Calculated properties

## Fe9Ga (1 0 0) (No. 83)
RPBE results
remark: on (100), next to Fe
energy of N2's fragments side by side in RPBE: -1.09 eV

## YbIrIn (2 1 0) (No. 62)
r2SCAN results
remark: on (210), nearest to Ir
energy of CH4's fragments side by side in r2SCAN: -0.19 eV

## Ga2S3 (No. 4)
r²SCAN+rVV10 results
hole mass in the lightest direction: 1.13 mₑ
hole mass in the heaviest direction: 45.79 mₑ
distance from the holes' edge to the other spin's: 0.00 eV
holes' distance to the next band at their edge: 0.24 eV

## MnP-type WP (No. 62)
HSE06 results
volume: 14.3 Å³/atom
experiment: volume = 14.39 Å³/atom (diffraction)

## BiCuP2Se6 (P-31c)
HSE06+D3 results
volume: 23.2 Å³/atom
experiment: volume = 24.57 Å³/atom (293 K, diffraction)

## Ti4Al3Si (P4/mmm)
r2SCAN results
volume: 15.5 Å³/atom

## Cs2ZrO3 (No. 64)
r²SCAN+rVV10 results
volume: 24.1 Å³/atom

## Y2Ru2In (2 0 1) (No. 127)
RPBE results
adsorption energy of whole N2 in RPBE: -1.08 eV

## AgAuSe (C2/m), (11-1) surface
r2SCAN results
remark: perhaps lowered by a distortion
surface energy: 0.25 J/m2

## Y2ScNi (Pnma)
r2SCAN results
density: 4.78 g/cm³
energy above competing phases: 35 meV/atom
cohesive energy: 4.43 eV/atom
states at Fermi level: 1.11 per eV per atom

## Y3AsSe3 (Pm-3m)
r²SCAN+rVV10 results
net magnetic moment: 0.00 μB/atom

## (NH4)3KSn4F12 (P1)
r2SCAN results
net magnetic moment: 0.00 μB/atom